DFT results

Formula, Space group, Case, Theory, Remark, Result, observed
CuCrO2, P63/mmc, -, r2SCAN meta-GGA, -, volume per atom 10.8 Å3/atom, volume = 10.92 Å³/atom (diffraction)
AuInSe2, "I-42m, tetragonal", -, r2SCAN meta-GGA, -, mass density 6.74 g/cm3; signed distance to the hull of all other phases (positive above) -9 meV atom⁻¹; cohesive energy per atom 3.19 eV/atom, -
Ca3Ni2, "C2/m, monoclinic", -, r2SCAN meta-GGA, -, ΔEf -0.05 eV/atom, -
orthorhombic calcium hafnate, -, -, the RPA on formation and cohesion (on r2SCAN's orbitals), -, RPA cohesive energy 6.70 eV/atom; formation energy in the random phase approximation -3.65 eV/atom, formation enthalpy = -425.1 kcal/mol (298 K)
half-Heusler AuPbSc, -, -, r2SCAN meta-GGA, -, volume per atom 23.7 Å3/atom, -
BeCaO5Y2, "Pna21, orthorhombic", -, "diffusion Monte Carlo on cohesion (with LDA's fixed nodes, against r2SCAN)", -, change in cohesive energy on going from DFT to diffusion QMC -0.06 eV/atom, -
Mg5SeS4, I4/mmm, (110) surface, r2SCAN meta-GGA, -, surface energy per unit area 0.44 J/m^2, -
dicobalt carbide, "Pnnm, orthorhombic", (111) face, r2SCAN meta-GGA, -, vacuum work function 4.97 eV, -
Mn3NPd antiperovskite, -, -, r2SCAN meta-GGA, -, volume per atom 12.6 Å3/atom, volume = 12.60 Å³/atom (diffraction)
CrCsO7V2, "P2/c, monoclinic", -, HSE06 hybrid DFT, the magnetic order is undecided, maximum local magnetic moment 2.41 μ_B; saturation magnetisation μ_0M_s 0.24 T; magnetic energy difference ΔE = E_other − EFM (lowest-energy other order) 0.0 meV per magnetic atom, -
CrGaO6Te, "P42nm, tetragonal", -, derived from the RPA on the spins' coupling (on r2SCAN+U's orbitals), too small to rank the orders, abs(ΔE_RPA) between FM and the lowest-lying non-FM ordering 1.2 meV per magnetic atom, -
Ag2CdSiTe4, "I-42m, tetragonal", -, HSE06 hybrid DFT, -, theoretical energy band gap 1.07 eV, -
Ca5Si3F, I4/mcm, (102) surface, r2SCAN meta-GGA, -, surface energy per unit area 0.80 J/m^2, -
Mg3MnO4, "Cmmm, orthorhombic", -, r2SCAN+U, -, ΔEf -2.76 eV/atom, -
Ti3ZnO, Pm-3m, -, r2SCAN meta-GGA, -, ΔEf -1.24 eV/atom, -
CuGaSSe, "I212121, orthorhombic", -, r2SCAN meta-GGA, -, ΔEf -0.64 eV/atom, -